Calculated properties

In experiments on LaZn3As3 (Pnma), the volume is 21.41 Å³/atom (296 K, diffraction). With PBEsol, we obtain for LaZn3As3 in C2/m, #12 a cell volume per atom of 22 Å^3/atom.